Task: estimate the GW (G0W0 from r²SCAN) result for InKI3 (#146).
Answer: computed direct band gap 2.511 eV

Task: estimate the DFT (LDA) result for Cu2TlRbH4 (#216).
Answer: computed direct band gap 1.399 eV

Q: What does hybrid DFT (HSE06) give for Pb2CdSSe2 (I4mm)?
A: The computed direct band gap is 1.364 eV.

Task: estimate the HSE06+D3(BJ) result for C22H12N2O2S (#2) (pressure: 4 GPa).
Answer: computed direct band gap 1.227 eV and hole effective mass m_h* harmonically averaged over directions 2.478 m₀

Q: What does hybrid DFT (HSE06) give for Ga7P6Sb (#160)?
A: The computed direct band gap is 0.637 eV.

Q: What does WC give for anti-Ruddlesden–Popper Ca4As2O?
A: The computed direct band gap is 1.366 eV.

Q: What does HSE12 give for Cu2BaO2 (#141)?
A: The computed direct band gap is 3.079 eV.

Q: What does SCAN+rVV10 give for an ultrathin sheet of GeBiSbS4?
A: The computed direct band gap is 0.566 eV.

Q: What does N12-SX give for lead(IV) iodide (PbI4) (#121)?
A: The computed direct band gap is 1.423 eV.

Q: What does GW (G0W0 from r²SCAN) give for SnIBr2 (#12) (ε_biax = -1% in the (001) plane)?
A: The computed direct band gap is 4.295 eV.

Q: What does revM06 give for mercurous azide (HgN3) (#14)?
A: The computed direct band gap is 4.729 eV.

Task: estimate the hybrid DFT (HSE06) result for Al4S4SeTe (C2/m).
Answer: computed direct band gap 1.970 eV and median optical excitation energy 4.749 eV

Task: estimate the DFT-PBEsol result for ordered Cd0.5Hg0.5S (#160) (ε_biax = +0.75% in the (10-10) plane) (remark: doubtful: the gap is so narrow that the bands may be crossed or inverted).
Answer: computed direct band gap 0.067 eV

Q: What does DD-r²SCANH give for Si2H8N2 (P21/c) (at 2 GPa)?
A: The computed direct band gap is 5.454 eV.

Task: estimate the DFT-PBEsol result for M'-type lutetium tantalate.
Answer: computed direct band gap 4.318 eV

Q: What does DD-r²SCANH give for Li2SrCaMg2Si2N6 (C2)?
A: The computed direct band gap is 5.312 eV.

Task: estimate the evGW0@r²SCAN result for carbon dioxide (CO2) (#136) (pressure: 2 GPa).
Answer: computed direct band gap 11.72 eV

Task: estimate the DFT (LDA) result for Sn5Se2I6 (#12) (keeping the Pb5Se2I6 lattice).
Answer: computed direct band gap 1.299 eV

Q: What does SCAN0 give for BiLi2TlCl6 (#148) (pressure: 1 GPa)?
A: The computed direct band gap is 5.010 eV.

Q: What does LAK give for AlScRb2F4Cl4 (#139)?
A: The computed direct band gap is 5.117 eV.

Task: estimate the DSH result for NaO2Cl (#15).
Answer: computed direct band gap 6.960 eV

Task: estimate the hybrid DFT (HSE06) result for Ga2Al2P3As (#156).
Answer: computed direct band gap 2.251 eV

Task: estimate the hybrid DFT (HSE06) result for Be4HgS5 (#82).
Answer: computed direct band gap 4.255 eV and median optical excitation energy 8.041 eV

Q: What does hybrid DFT (HSE06) give for R-niobium pentoxide (+1.2% [001] uniaxial strain)?
A: The computed direct band gap is 4.569 eV, the hole effective mass m_h* harmonically averaged over directions is 1.905 m₀, the energy difference ΔE with respect to the unstrained lattice is 0.961 meV/atom and the uniaxial normal stress (compression negative) is 2.114 GPa.
When unstrained Nb2O5 (orthorhombic, Pbam) is measured, the band gap is 3.5 eV.

Q: What does PBEsol+D3(BJ) give for CdInCsCl6 (#149)?
A: The computed direct band gap is 3.707 eV.

Q: What does sX-LDA give for Na6Si2O7 (C2/m)?
A: The computed direct band gap is 3.771 eV.

Task: estimate the DD-r²SCANH result for MnKSb (#129).
Answer: computed direct band gap 1.744 eV and maximum site-projected spin moment 4.212 μ_B
Measurements on it find an ordered moment of 4.1 μB (powder, for Mn, 11 K, neutron diffraction).

Task: estimate the HSE06+D3 result for ordered GaTe0.625Se0.375 (#6) (19% unlike-species pairs, Pm ordering).
Answer: computed direct band gap 1.241 eV and ΔE relative to the Pm ordered structure (36% unlike pairs) 0.081 meV/atom

Task: estimate the SCAN0 result for In2Ba3O6 (#139).
Answer: computed direct band gap 3.712 eV and median optical excitation energy 10.35 eV

Q: What does r²SCANh give for Ca2ZrTiN4 (P4mm)?
A: The computed direct band gap is 2.090 eV.

Task: estimate the hybrid DFT (HSE06) result for Cs5AgAs2 (R-3m).
Answer: computed direct band gap 1.808 eV and hole effective mass m_h* harmonically averaged over directions 0.854 m₀

Task: estimate the WC result for Al2LuLaO6 (#123).
Answer: computed direct band gap 3.393 eV